First-principles data

According to r²SCAN, BaMgBiF (P4/nmm) ((001) plane strained biaxially by +1%) has a lattice parameter a of 4.713 angstrom, a cell length c of 9.778 angstrom, a ρ of 5.957 g/cc, an average nearest-neighbor distance ⟨d_NN⟩ of 2.825 angstrom, a min. F–1NN distance of 2.693 angstrom and a largest F–ligand distance in the first coordination shell of 2.693 angstrom. Experiment gives unstrained BaMgBiF (LaOAgS-type (1111) tetragonal, P4/nmm) a = 4.636, c = 9.86 Å (293 K, powder XRD).
According to GGA-PBEsol, WN2 (P-6m2) (+2.4% biaxial strain in the (10-10) plane) has a calculated smallest valence-to-conduction band gap at the same k-point of 1.152 eV.